Within MACE-MPA-0 (machine-learned potential), MnNaP [P4/nmm] is found to have a shear modulus (VRH average) of 29.29 GPa, a Young's modulus (Voigt–Reuss–Hill average) of 69.95 GPa, a second-order elastic constant C11 of 99.50 GPa, a second-order elastic constant C12 of 37.79 GPa, a second-order elastic constant C13 of 24.66 GPa and a second-order elastic constant C33 of 32.34 GPa. H4NF [P63mc] (shear strain of +2.25% between the [1-100] and [0001] directions) was studied in PBE, where its computed band gap Eg equals 6.0 eV. Within r²SCAN, corundum-type V2O3 [R-3c] (+3% uniaxial strain along [0001]) is found to have a net spin moment of 0.8 μB/atom. Within GLLB-SC, Ge2SiN4 [P21/m] is found to have a computed Eg (direct) of 4.968 eV. Pb4SnGe5 [Imm2] was studied in PBEsol, where its DOS near EF (about ±0.2 eV) equals 0.143 states/eV per atom. Pt2Si [Fm-3m] was studied in r²SCAN, where its volume equals 15 Å^3/atom. In the lab, Pt2Si (I4/mmm) shows a volume of 15.49 Å³/atom (diffraction). Sn3Si4C5Ge2 [Cm] was studied in SCAN (remark: doubtful: it includes the strain energy of another functional's geometry), where its formation energy per atom equals 0.4 eV per atom. Zn3Sb2 [Pn-3m] was studied in PBEsol, where its volume equals 24 Å^3/atom.